Simulation summary

Task: estimate the HSE06 result for Ba3Hf2TaNbO12 (Cmme, #67).
Answer: formation energy from the elements -3.24 eV per atom

Q: What does r2SCAN give for ScNb2Al3 (Cmmm, #65)?
A: The atomic volume is 17.4 Å³/atom.

Q: What does r2SCAN give for interstitial He in BaHfN2 (P4/nmm)?
A: The binding energy of a single interstitial He atom is -0.79 eV, the volume change on inserting one He atom is 3.5 Å³ and the change in total magnetic moment of the cell on adding one He atom is 0.00 μ_B.

Q: What does r2SCAN give for Mn3Ga (I4/mmm, #139)?
A: The crystal density is 6.76 g/cm3, the formation energy with respect to competing phases is 9 meV atom⁻¹, the cohesive energy is 3.29 eV per atom and the D(E_F) is 0.64 per eV per atom.
In the lab, Mn3Ga (I4/mmm) shows a density of 7184 kg/m³ (tetragonal, 300 K, from X-ray cell).

Task: estimate the r2SCAN result for LaAl3C3 (R3m, #160).
Answer: net magnetic moment μ 0.00 μ_B/atom

Q: What does a learned potential, on a structure that the potential relaxed and DFT didn't give for CaMgCuAl (F-43m, #216)?
A: The MLIP-relaxed volume (no DFT relaxation) is 19.38 Å³/atom, the formation energy from a machine-learning potential on its own relaxed structure without DFT relaxation is -0.026 eV per atom and the ML-potential decomposition energy (negative if stable, structure relaxed by the potential and not by DFT) is 193 meV atom⁻¹.

Q: What does r2SCAN give for Ca2ScTaO6 (P21/c)?
A: The net magnetic moment μ is 0.00 μ_B/atom.

Task: estimate the r2SCAN result for TiRh3Al2 (P4/nmm, #129).
Answer: modulus of rigidity 103 GPa and E-modulus 267 GPa

Task: estimate the HSE06 result for Rb2ScInO4 (P-3m1, #164).
Answer: formation energy from the elements -2.13 eV per atom

Q: What does HSE06+D3 give for kesterite Ag2ZnSnTe4?
A: The computed VBM–CBM gap is 1.01 eV.

Q: What does r2SCAN give for ordered Mg0.5Zn0.5Se2 (P2_1/c, #14)?
A: The net magnetic moment μ is 0.00 μ_B/atom.

Task: estimate the r2SCAN result for Sc3Hf2TiC4 (C2/m).
Answer: bulk modulus 125 GPa

Task: estimate the r2SCAN+rVV10 result for Sr20Ag17Au16 (Cm, #8).
Answer: atomic volume 27.1 Å³/atom

Q: What does r2SCAN give for Y16HfN19 (P4mm, #99)?
A: The crystal density is 5.80 g/cm3, the formation energy with respect to competing phases is 46 meV atom⁻¹, the cohesive energy is 6.35 eV per atom and the D(E_F) is 0.11 per eV per atom.

Task: estimate the PBEsol result for Re5RuAl7 (P4/nmm, #129).
Answer: modulus of rigidity 150 GPa and E-modulus 366 GPa

Q: What does r2SCAN give for the (100) HfSnO3 surface (P2_1/c, #14)?
A: The surface energy per unit area is 0.11 J/m².

Task: estimate the r2SCAN+U result for GaMoO3 (R-3, #148).
Answer: modulus of rigidity 81 GPa and E-modulus 217 GPa

Task: estimate the r2SCAN+U+rVV10 result for FeGaO3 (R-3, #148).
Answer: largest site-resolved magnetic moment 3.96 μ_B, magnetisation μ_0M 0.00 T and energy of the lowest non-ferromagnetic order relative to the ferromagnetic state -15 meV per magnetic atom
Experiment gives FeGaO3 (Pna21) an ordered moment of 4.5 μB (for Fe, Fe2 site). Experiment gives FeGaO3 (orthorhombic Pc2_1n, Pna21) a saturation moment per atom of 0.09 μB (ceramic, 5 K, vibrating sample magnetometry).

Task: estimate the r2SCAN+rVV10 result for NaLiIn2Te4 (R-3m, #166).
Answer: atomic volume 28.3 Å³/atom

Q: What does r2SCAN+rVV10 give for ordered Ge0.25Si0.75C (P6_3mc, #186)?
A: The formation energy from the elements is -0.15 eV per atom.

Q: What does r2SCAN, with faces that a learned potential relaxed and DFT didn't give for NdAgOS (P4/nmm, #129) (face: (0 0 1))?
A: The E_f (5 nm NP, from slabs relaxed by MLIP, not DFT) is -1.994 eV per atom.

Task: estimate the r2SCAN+rVV10 result for NaTlCd2Te4 (I-42m, #121).
Answer: formation energy from the elements -0.48 eV per atom

Q: What does r2SCAN give for the (10-10) CaCu5-type SrCu5 surface?
A: The adsorption energy of intact NH3 (r²SCAN) is -0.67 eV.

Q: What does r2SCAN give for Na2ZnSiO4 (Pc, #7)?
A: The formation energy from the elements is -2.35 eV per atom.

Task: estimate the r2SCAN result for Na3Ni2O6 (C2/m).
Answer: crystal density 3.98 g/cm3, cohesive energy 3.88 eV per atom and D(E_F) 0.287 per eV per atom

Q: What does r2SCANh give for Zn7CrTa16O48 (Cmmm, #65)?
A: The computed VBM–CBM gap is 0.82 eV.

Task: estimate the r2SCAN result for V8O15 (C2/m).
Answer: bulk modulus 120 GPa

Q: What does r2SCAN give for the (010) Zn8FeGa3O9N3 surface (P1, #1) (remark: on the ZnO side of (010), next to O and Zn)?
A: The dissociative adsorption barrier of gas-phase H2 (r2SCAN) is 0.07 eV, the H2 dissociation barrier relative to the adsorbed molecule at the r2SCAN level is 0.22 eV, the r2SCAN saddle-point energy for H2 dissociation is 0.07 eV and the H2 dissociated-state energy with the fragments next to each other (r2SCAN meta-GGA) is -0.36 eV.

Task: estimate the r2SCAN+rVV10 result for Ag2MgTe2 (P-3m1).
Answer: crystal density 6.62 g/cm3, formation energy with respect to competing phases 43 meV atom⁻¹ and cohesive energy 3.03 eV per atom

Task: estimate the r2SCAN+D4 result for Y2Te3 (C2/m, #12).
Answer: atomic volume 35.4 Å³/atom

Task: estimate the r2SCAN result for a neutral O vacancy in BaAg3ZnTa3O12 (R-3, #148) (O-rich limit).
Answer: formation energy E_f 1.18 eV

Task: estimate the r2SCAN+rVV10 result for Zn2SI2 (P3m1, #156).
Answer: net magnetic moment μ 0.00 μ_B/atom